Computed values

[hybrid DFT (HSE06)] cubic CaAl2O4 (space group Fd-3m, cubic): calculated bandgap energy = 5.95 eV
[r²SCAN+rVV10] tetragonal KGaTe2 (110) (space group I-42d, tetragonal): specific surface energy = 0.32 J/m2
[Boltzmann equation in PET-OMat, on a structure that the potential relaxed and DFT didn't] rhombohedral BaZnGe3O8 (space group R-3m, rhombohedral), temperature: 300: coherence (tunnelling) conductivity normalised to total κ_L at 300 K (BTE, MLIP force constants) = 11.79 %, τ_4ph⁻¹/τ_tot⁻¹ for heat-carrying phonons at T = 300 K (machine-learned potential, Boltzmann equation) = 3.7 %, κ-weighted median phonon MFP (MLIP, BTE, 300 K) = 9.7 nm, κ_ph(300 K) along a from Boltzmann transport with a machine-learned force field = 4.11 W/mK, lattice thermal conductivity along the b axis at 300 K from the Boltzmann transport equation with a machine-learning potential = 4.11 W/mK, lattice thermal conductivity κ_L in the c direction at 300 K from the phonon BTE with a machine learning interatomic potential = 2.32 W/mK
[r²SCAN+rVV10] monoclinic Cd2ZnSe3 (space group Cc, monoclinic): lattice thermal conductivity along the a axis at 300 K from the Boltzmann transport equation with r2SCAN = 4.44 W/mK, b-axis κ_l at T = 300 K obtained by solving the BTE with the r²SCAN functional = 3.92 W/mK, lattice thermal conductivity κ_L in the c direction at 300 K from the phonon BTE with the r2SCAN functional = 4.02 W/mK, cutoff MFP giving half of the total lattice thermal conductivity at 300 K by the BTE with the r2SCAN meta-GGA = 136.1 nm, r2SCAN-BTE orientationally averaged lattice thermal conductivity at 300 K in the isotopically pure limit = 4.17 W/mK, τ_4ph⁻¹/τ_tot⁻¹ for heat-carrying modes (r2SCAN-BTE, T = 300 K) = 21.1 %; vs experimental value: Cd2ZnSe3 (alloy, P63mc): thermal conductivity = 2.449 W/(m K) (295 K, photopyroelectric diffusivity and effusivity)
[HSE06, on the structure from r²SCAN+U] brownmillerite Sr2Fe2O5 (space group Ima2, orthorhombic): ε_inf = 4.36
[r²SCANh] hexagonal Zn2Ti3O8 (space group P63mc, hexagonal): formation energy per atom = -2.82 eV per atom
[B3LYP] monoclinic Ag2Al2SeS3 (space group C2, monoclinic) (remark: without LO-TO splitting): highest-frequency Γ mode without LO–TO splitting = 416 1/cm
[DFT (r2SCAN)] TiVN2 (space group R-3m): largest atomic magnetic moment = 1.40 μB, magnetization = 0.00 T, magnitude of the spin polarisation of the Fermi-level density of states = 0.00 %, energy change from FM to the most stable non-FM ordering = -197 meV per magnetic atom
[DFT (r2SCAN)] tetragonal Sc2MgZn3 (110) (space group P4/mmm, tetragonal): specific surface energy = 1.21 J/m2
[a learned potential, harmonic, on a structure that the potential relaxed and DFT didn't] tetragonal AgIn2PSe2 (space group I-4m2, tetragonal), element: Ag: wavenumber of the lowest-lying q = 0 optical phonon computed with an ML potential (negative for an unstable mode) = 31 1/cm, highest zone-centre mode wavenumber from an ML force field neglecting LO/TO splitting = 330 1/cm, lowest vibrational wavenumber among modes that double the unit cell (machine-learned force field, negative when imaginary) = 22 1/cm, imaginary soft-mode frequency from an ML potential (most negative value, 0 if none) = 0 1/cm, maximum phonon frequency (machine-learning potential) = 346 1/cm, MLIP-predicted mean phonon wavenumber = 156 1/cm
[r²SCAN+rVV10] CuPt-ordered In2SbAs (10-11) (space group R3m, rhombohedral): specific surface energy = 0.68 J/m2
[r²SCANh] rhombohedral Sr3Nb2O8 (space group R-3m, rhombohedral): cell volume per atom = 15.6 Å³/atom